Simulation summary

1. B4 ZnO, (10-10) plane strained biaxially by +1.2%: SCAN+rVV10 volume 11.8 Å³/atom; vs observed: unstrained ZnO (P63mc): volume 11.90 Å³/atom (293 K, diffraction)
2. trigonal RhCo5Ni4 (space group P3m1), (0001) plane strained biaxially by -0.75%: PBEsol volume 10.7 Å³/atom
3. tetragonal Cd3Dy (space group I4/mmm), +2.4% [110] uniaxial strain: PBEsol volume 22.3 Å³/atom
4. trigonal SrHg5P4 (space group P-3m1): SOGGA volume 22.1 Å³/atom
5. Li3NbS2Se2 (space group Cmm2): r2SCAN volume 29.0 Å³/atom
6. monoclinic Cr2Fe5Pd3 (space group P2/m): PBEsol (remark: doubtful) volume 12.3 Å³/atom
7. orthorhombic Ga4Al3N3As4 (space group Imm2): PBEsol volume 16.9 Å³/atom
8. trigonal NaLiZnS2 (space group P3m1): r2SCAN volume 18.2 Å³/atom
9. orthorhombic ScCoBC (space group Pmc21): HSE06 volume 10.9 Å³/atom
10. orthorhombic In2SnGeGa2Se6 (space group Amm2), (001) plane strained biaxially by +0.75%: r2SCAN volume 24.0 Å³/atom
11. Na2TlSbO4 (space group I-42m): r2SCAN volume 16.7 Å³/atom
12. triclinic Ag4Tl4S6TeSe (space group P1): r2SCAN volume 27.1 Å³/atom
13. triclinic C14H12Cl6Si2 (space group P-1): HSE06+D3 volume 13.6 Å³/atom; vs observed: volume 13.78 Å³/atom (293 K, diffraction)
14. YTaGe (space group P4/nmm): HISS volume 21.0 Å³/atom
15. hexagonal ZrO, under 20 GPa pressure: mBEEF volume 11.8 Å³/atom; vs observed: ZrO (Fm-3m) at ambient pressure: volume 12.33 Å³/atom (diffraction)
16. tetragonal HgI (space group I4/mmm), (001) plane strained biaxially by -1%: rev-vdW-DF2 volume 34.9 Å³/atom; vs observed: unstrained HgI (I4/mmm): volume 34.92 Å³/atom (150 K, diffraction)
17. tetragonal CsLi2Br3 (space group P-4m2): AM05 volume 30.9 Å³/atom
18. Ga3BN2P2 (space group P3m1): PBEsol volume 13.5 Å³/atom
19. triclinic In2GaBNP3 (space group P1), (010) plane strained biaxially by +2%: r2SCAN volume 18.0 Å³/atom
20. KO3Br (space group P21/m): PET-MAD-S 1.6 (machine-learned potential) volume 18.4 Å³/atom; vs observed: KO3Br (R3m): volume 16.95 Å³/atom (diffraction)
21. Sn3SeTe2 (space group P-3m1), +0.5% uniaxial strain along [0001]: r2SCAN volume 30.6 Å³/atom
22. rhombohedral CuSnS3 (space group R-3): r2SCAN+D3(BJ) volume 20.7 Å³/atom
23. orthorhombic Sc2IrCoGa4 (space group Amm2): SG4 volume 15.8 Å³/atom
24. triclinic C10H6F2AuI4N2 (space group P-1): rVV10 volume 16.9 Å³/atom
25. tetragonal MgGa6Al (space group P4/mmm): HSE06 volume 17.9 Å³/atom
26. monoclinic InGa5Al2As8 (space group C2), under 1.5 GPa pressure: HSE06 volume 23.1 Å³/atom
27. SiGe7 (space group P-4m2), at 6 GPa: r2SCAN volume 21.0 Å³/atom
28. rhombohedral ZrTi2MoN4 (space group R3m), (0001) plane strained biaxially by -1.5%: PET-MAD-S 1.6 (machine-learned potential) volume 10.1 Å³/atom
29. triclinic C6H4ClNO2 (space group P-1), under 1.5 GPa pressure: rVV10 volume 10.0 Å³/atom; vs observed: C6H4ClNO2 (P-1) at ambient pressure: volume 11.04 Å³/atom (90 K, diffraction)
30. TiSn2Te6 (space group R-3), R3 order with 33% unlike pairs: rev-vdW-DF2 volume 30.2 Å³/atom
31. cubic CdAuSn (space group F-43m): SevenNet-0 (machine-learned potential) volume 24.6 Å³/atom
32. orthorhombic W3CrB4 (space group Imm2): MACE-MPA-0 (machine-learned potential) volume 10.0 Å³/atom